| Formula | Symmetry | System | Theory | Remark | Result | expt. |
|---|---|---|---|---|---|---|
| Al₃GaO₆ | R3 | germanium-for-gallium substitution (Ge_Ga), site fraction 1/4 | GGA-PBEsol | - | net spin moment of the cell 0.975 μB; largest spin moment on one atom 0.252 μB | - |
| AlIn₄P₃Sb₂ | R3m | (010) face, 8.6 Å thick film | GGA-PBE | - | electron affinity 3.77 eV | - |
| SnTl₂F₆ | P3̄m1 | - | PET-MAD-S 1.6 (machine-learned potential) | - | formation energy -2.49 eV per atom | - |
| Ni₄Fe₃Mn | I4/mmm | chromium-for-iron substitution (Cr_Fe) (next to 4 Fe and 8 Ni), 8.33% Cr substitution | GGA-PBE | doubtful | lattice constant a 5.041 Å; lattice constant c 7.173 Å; mean distance from the doped site to its 12 nearest neighbours 2.518 Å; change in volume per atom -0.792 % | - |
| Re₄KRbAs₄ | C2/m | - | GGA-PBEsol | - | density of states within about 0.2 eV of the Fermi level 0.488 states/eV per atom | - |
| In3PAsSb | Imm2 | - | HSE | - | computed smallest direct gap 0.499 eV | - |
| Al₃Cu₂Ni | P2/m | iron-for-nickel substitution (Fe_Ni), site fraction 1/4 | r²SCAN | - | density of states within about 0.4 eV of the Fermi level 0.271 states/eV per atom | - |
| 2H-WTe₂ | - | 2D slab, number of layers: 4 | HSE06@PBE | - | ionization energy 4.75 eV | - |
| WMo₂GeSi₅ | Cm | - | rSCAN | - | density of states within about 0.4 eV of the Fermi level 0.111 states/eV per atom | - |
| ZnSiN₂ | P3m1 | - | GGA-PBEsol | - | bulk modulus 186 GPa | - |
| CsVBr3 | P63/mmc | - | SCAN | not the ground state; doubtful: it includes the strain energy of another functional's geometry | formation energy -1.75 eV per atom | - |
| InNi₂La₂ | P4/mbm | (100) face, 3.8 Å thick film | r²SCAN | - | density of states within about 0.2 eV of the Fermi level 0.664 states/eV per atom | - |
| ZrGeO₄ | P4/nbm | neutral fluorine interstitial (Fᵢ), 24 atoms/cell | r²SCAN | - | computed widest gap near the Fermi level 4.153 eV; computed gap between filled and empty levels 0.000 eV | - |
| α-ZrNI | Pmmn | sheet, 2 layers | PBE+D3(BJ) | - | electron effective mass 0.28 electron masses | - |
| NbTaC₂ | Pmma | lead-for-niobium substitution (Pb_Nb), site fraction 1/8 | GGA-PBE | doubtful: it includes the strain energy of another functional's geometry | substitution energy 8.17 eV | - |
| BiNaCl₄ | - | 2D slab | PBEsol+D3(BJ) | - | electron affinity 4.77 eV | - |
| Ga₃N₂As | Imm2 | (100) face, 3.4 Å thick film | LDA | - | electron affinity 3.30 eV | - |
| cubic GaP | - | neutral gallium-on-phosphorus antisite defect (Ga_P), 32 atoms/cell | GGA-PBEsol | doubtful: the moment doesn't fit the electron count, so bands are partly filled on this k-mesh | net spin moment of the cell 0.887 μB; largest spin moment on one atom 0.141 μB | - |
| RhFeGe | P6̄2m | - | GGA-PBEsol | - | lattice constant a 6.441 Å; lattice constant c 3.460 Å; density 9.272 g/cm³; mean distance to the nearest neighbour 2.463 Å; mean distance from Ge to its 9 nearest neighbours 2.524 Å | - |
| bcc In | - | (110) face, 10.7 Å thick film | LDA | - | surface energy 0.45 J/m² | In (I4/mmm): mean surface energy = 0.6 J/m² |
| SnPd | Pnma | - | MACE-MPA-0 (machine-learned potential) | - | volume 19.9 Å³ per atom | volume = 18.74 Å³/atom (diffraction) |
| SnSiO₄ | Pmn2₁ | (100) face, 5.9 Å thick film | PBE0@PBE | - | ionization energy 9.29 eV | - |
| MgCaF₄ | P4/mmm | - | GGA-PBE | - | density 3.196 g/cm³; mean distance to the nearest neighbour 2.245 Å; mean distance from Ca to its 8 nearest neighbours 2.334 Å; mean distance from Mg to its 8 nearest neighbours 2.227 Å | - |
| AlGaNP | P3m1 | (112̄0) face, 8.6 Å thick film | revPBE | - | computed smallest direct gap 1.360 eV | - |